DFT results

Compound	Symmetry	Method	Band gap with spin-orbit coupling in r2SCAN [eV]	observed
chalcopyrite CuGaTe2	I-42d	r2SCAN with spin-orbit coupling	0.80	band gap = 1.24 eV (300 K, p-type)
Sr4HfO6	No. 167	r2SCAN with spin-orbit coupling	4.29	-
Mg4CdTe5	No. 156	r2SCAN with spin-orbit coupling	1.91	-
CuAlTeS	No. 9	r2SCAN with spin-orbit coupling	1.80	-
Zn3BeSe4	No. 121	r2SCAN with spin-orbit coupling	2.34	-
HfOS	P213	r2SCAN with spin-orbit coupling	3.18	-
LiTaO2	P63/mmc	r2SCAN with spin-orbit coupling	1.92	-
CuAu-ordered Ga2SbAs	No. 115	r2SCAN with spin-orbit coupling	0.14	GaAs0.5Sb0.5 (alloy, F-43m): band gap = 0.81 eV
LiBiS2	No. 166	r2SCAN with spin-orbit coupling	1.00	-
zinc telluride (ZnTe)	-	r2SCAN with spin-orbit coupling	1.60	band gap = 2.26 eV (cubic, 300 K)
CsCd(NO3)Br2	No. 194	r2SCAN with spin-orbit coupling	3.71	-
chalcopyrite copper aluminum telluride	-	r2SCAN with spin-orbit coupling	1.57	band gap = 2.06 eV
Bi2Ge3O9	No. 176	r2SCAN with spin-orbit coupling	3.56	-
antifluorite Rb2Te	Fm-3m	r2SCAN with spin-orbit coupling	2.11	Rb2Te (phase not stated): band gap = 3.3 eV
MgCdSe2	No. 115	r2SCAN with spin-orbit coupling	1.93	-
SrHgS2	No. 166	r2SCAN with spin-orbit coupling	2.57	-
Bi28Mo2O47	No. 1	r2SCAN with spin-orbit coupling	1.56	-